Computed values

- aluminum oxide (space group Pbcn), point defect Te_Al, on 1 of 16 sublattice sites: HSE06 lattice constant a 7.073 Å, cell parameter along the b axis 4.887 Å, lattice parameter c 5.011 Å, ⟨d⟩ from the doped site to its 6 NNs 2.230 Å, ΔV_atom/V_atom 4.653 %
- SrBi₂HfO₆ (space group R3): r²SCANh calculated electronic band gap 4.1 eV
- Al₂Ge₂O₇ (space group Fd3̄m): r²SCAN average volume per atom 9 Å³ per atom [measured: Al2Ge2O7 (C2/c): volume = 11.39 Å³/atom (diffraction)]
- Ta₅Nb₂Ni₆, (101̄1)-cut slab, approximately 8 Å thick, indexed in the ordered unit cell, with Ti on the outermost Nb sites: PBEsol electron work function 4.3 eV